Simulation summary

Crystal, Space group, System, Theory, Remark, Result, measured
Ge₇C, "P3m1, no. 156", -, WC, -, density of states within about 0.4 eV of the Fermi level 0.114 states/eV per atom, -
W2Sn2SeTe7, Pm, -, rev-vdW-DF2, -, density of states within about 0.4 eV of the Fermi level 0.542 states/eV per atom, -
Zn₄Mn, "Im3̄m, no. 229", -, WC, not the ground state; doubtful, density of states within about 0.4 eV of the Fermi level 0.751 states/eV per atom, -
TiVO4, Pnc2, -3.6% biaxial strain in the (100) plane, r²SCAN, -, density of states within about 0.4 eV of the Fermi level 0.401 states/eV per atom; spin polarisation near the Fermi level 99.91 %; largest spin moment on one atom 1.022 μB, -
Ta2Nb3MoC6, P3m1, -, r²SCAN, -, density of states within about 0.4 eV of the Fermi level 0.357 states/eV per atom, -
NbTa₂N₃, "Pmm2, no. 25", uniaxially strained by +2% along [010], PBEsol, -, "density of states within about 0.4 eV of the Fermi level 0.120 states/eV per atom; energy relative to the unstrained cell 5.835 meV/atom; uniaxial stress, positive in tension 8.561 GPa", -
Mn₃CuLi₂O₈, "R3m, no. 160", -, PBEsol, -, density of states within about 0.4 eV of the Fermi level 0.256 states/eV per atom; spin polarisation near the Fermi level 84.31 %; largest spin moment on one atom 2.640 μB, -
Co, Fm-3m, spins alternating (111) planes, PBEsol, -, density of states within about 0.4 eV of the Fermi level 2.127 states/eV per atom; largest spin moment on one atom 0.002 μB, "Co (cubic close-packed (fcc), nanocrystalline, Fm-3m): ordered moment = 1.8 μB (film, 21.6 nm, for Co, 300 K, SQUID magnetometry)"
MnCoPtPd, Pmm2, -, PBE, -, density of states within about 0.4 eV of the Fermi level 1.043 states/eV per atom; largest spin moment on one atom 3.618 μB, -
TcReB₄, "C2/m, no. 12", -0.75% equibiaxial strain in (001), PBE, -, density of states within about 0.4 eV of the Fermi level 0.214 states/eV per atom, -
VHfO₄, "Pc, no. 7", -, PBEsol, -, density of states within about 0.4 eV of the Fermi level 0.352 states/eV per atom; spin polarisation near the Fermi level 97.43 %; largest spin moment on one atom 0.987 μB, -
Ti₂CN, "Cmmm, no. 65", "+3.6% shear, axes [001] and [100]", r2SCAN+rVV10, -, density of states within about 0.4 eV of the Fermi level 0.305 states/eV per atom, -